Crystal & Symmetry & Case & Theory & Theoretical VBM–CBM gap [eV] & observed \\
\hline
ScBPAs & R3m & - & BLYP & 0.46 & - \\
tantalum dioxychloride & P4$_{2}$/mmc & pressure: 4.5 GPa & HSE06@PBE & 2.05 & - \\
HfTi$_{2}$VO$_{8}$ & Cmm2 & - & DFT (PBE) & 0.00 & - \\
cubic lead hafnate & - & - & DFT (r2SCAN) & 2.91 & PbHfO3 (perovskite, Pbam): band gap 3.4 eV (optical measurement) \\
Ti3VB4 & Pm & +2% biaxial strain in the (001) plane & DFT (r2SCAN) & 0.00 & - \\
Ga$_{5}$P$_{2}$Bi$_{3}$ & Imm2 & biaxial ε$_{∥}$ = -3%, (100) plane & WC & 0.00 & - \\
Sc$_{3}$InN$_{4}$ & R-3m & biaxial ε$_{∥}$ = +1.6%, (0001) plane & DFT (PBEsol) & 0.68 & - \\
SnPI & Cm & +1.12% shear deformation between [010] and [001] & HSE06@PBE & 0.96 & - \\